At the GGA-PBEsol level, rock-salt CrN (space group Fm-3m) (remark: not the ground state) shows a DOS within ~0.2 eV of E<sub>F</sub> of 1.168 states/eV per atom, an avg. Fermi velocity v<sub>F</sub> of 2.490 10⁵ m/s, a DOS spin polarization near E<sub>F</sub> of 56.08 %, a G<sub>H</sub> of 98.54 GPa, a polycrystalline Young's modulus (Hill) of 255.8 GPa and an elastic stiffness c11 of 442.1 GPa. When it is measured, the Young's modulus is 400 GPa (298 K). When CrN (Fm-3m) is measured, the C11 is 540 GPa (film, X-ray diffraction strain analysis of a polycrystalline coating).
According to LDA, AgBi<sub>2</sub>Sb<sub>2</sub> (space group P-3m1) (at 2 GPa) has a DOS within ~0.2 eV of E<sub>F</sub> of 0.467 states/eV per atom.
At the LDA level, Cu3Se2 (space group P4mm) shows a DOS within ~0.2 eV of E<sub>F</sub> of 0.502 states/eV per atom.
According to GGA-PBE, fluorite-type NiSi<sub>2</sub> (+3.6% uniaxial strain along [001], other dimensions held) has a DOS within ~0.2 eV of E<sub>F</sub> of 0.314 states/eV per atom, an avg. Fermi velocity v<sub>F</sub> of 6.848 10⁵ m/s, a total energy per atom referenced to zero strain of 9.239 meV atom⁻¹ and a uniaxial tensile stress (negative in compression) of 5.818 GPa.
According to GGA-PBE, Hf<sub>2</sub>CoNi<sub>3</sub>Si<sub>4</sub> (space group C222) (+1.5% biaxial strain in the (001) plane, other dimensions held) has a DOS within ~0.2 eV of E<sub>F</sub> of 0.553 states/eV per atom, a DOS spin polarization near E<sub>F</sub> of 2.52 %, a maximum site-projected spin moment of 0.628 μB, a total energy per atom referenced to zero strain of 7.553 meV atom⁻¹ and a mean in-plane stress (negative in compression) of 5.901 GPa.
According to rSCAN, Mg<sub>6</sub>As<sub>3</sub>Bi (space group R-3m) has a DOS within ~0.2 eV of E<sub>F</sub> of 0.063 states/eV per atom.
At the LAK level, CrSe (space group P63/mmc) shows a DOS within ~0.2 eV of E<sub>F</sub> of 1.280 states/eV per atom, an avg. Fermi velocity v<sub>F</sub> of 2.354 10⁵ m/s, a DOS spin polarization near E<sub>F</sub> of -5.48 % and a maximum site-projected spin moment of 3.782 μB. As measured, it has an ordered moment of 2.9 μB (powder, for Cr, in the basal plane, neutron diffraction).
At the GGA-PBE level, TaTi<sub>2</sub>VSi<sub>4</sub> (space group Pmm2) (on the lattice of HfTi2VSi4) shows a DOS within ~0.2 eV of E<sub>F</sub> of 0.658 states/eV per atom.
At the GGA-PBEsol level, HfTi4N5 (space group I4/m) (-0.8% uniaxial strain along [100]) shows a DOS within ~0.2 eV of E<sub>F</sub> of 0.415 states/eV per atom.
At the r²SCAN level, Ta2Nb3C5 (space group Immm) (on the lattice of Ta2Nb3N5) (remark: doubtful) shows a DOS within ~0.2 eV of E<sub>F</sub> of 0.309 states/eV per atom.
According to RPBE, hcp Fe (space group P63/mmc) (remark: not the ground state; doubtful) has a DOS within ~0.2 eV of E<sub>F</sub> of 1.268 states/eV per atom and an avg. Fermi velocity v<sub>F</sub> of 3.510 10⁵ m/s.
According to GGA-PBE, Co<sub>4</sub>SnP (space group P-6m2) (at 16 GPa) has a DOS within ~0.2 eV of E<sub>F</sub> of 0.924 states/eV per atom and a maximum site-projected spin moment of 0.000 μB.